First-principles data

Formula  Symmetry  System  Functional  Result  experimental value
chalcopyrite ZnSnP2  I-42d  Br substituting for P, 5% Br  DD-r²SCANH  calculated width of the largest electronic gap close to E$_{F}$ 1.120 eV; calculated energy gap between occupied and unoccupied states 1.120 eV  ZnSnP2 (chalcopyrite, I-42d): band gap 1.45 eV (300 K, direct, undoped)
sodium silver fluoride (NaAgF$_{4}$)  No. 140  neutral sodium-on-silver antisite defect (Na$_{\mathrm{Ag}}$), 24-atom host supercell  DD-PBE0  calculated width of the largest electronic gap close to E$_{F}$ 4.788 eV  -
wurtzite ZnTe  -  calcium-for-zinc substitution (Ca$_{\mathrm{Zn}}$), substitution level 1/18  DFT-HSE06  calculated width of the largest electronic gap close to E$_{F}$ 2.193 eV; calculated energy gap between occupied and unoccupied states 2.193 eV  ZnTe (P63mc): band gap 2.3 eV (nanostructure, micro-photoluminescence of single nanowires at room temperature)
Ag$_{2}$HgSiS$_{2}$Se$_{2}$  No. 5  -  HISS  calculated width of the largest electronic gap close to E$_{F}$ 1.692 eV; calculated energy gap between occupied and unoccupied states 1.692 eV  -